Calculated properties

| compound | symmetry | expt. | method | result |
|---|---|---|---|---|
| AgBiP₂S₆ | P2₁, #4 | AgBiP2S6 (P-1): band gap = 1.7 eV (powder, 295 K, diffuse reflectance) | DFT-HSE06 | theoretical energy band gap 2.34 eV |
| Li₂Pt₃ | R3̄m, #166 | - | DFT-r2SCAN | D_calc 14.16 g/cm3; energy relative to competing phases 76 meV per atom; cohesive energy (E_coh) 4.54 eV per atom; DOS at EF 0.32 per eV per atom |
| TlMo2TcTe3 | P21/m | - | r²SCAN+rVV10 | D_calc 8.19 g/cm3; energy relative to competing phases 36 meV per atom; cohesive energy (E_coh) 4.36 eV per atom; DOS at EF 0.56 per eV per atom |
| LiAuAl2 | Fm-3m | - | DFT-r2SCAN | ΔHf -0.38 eV per atom |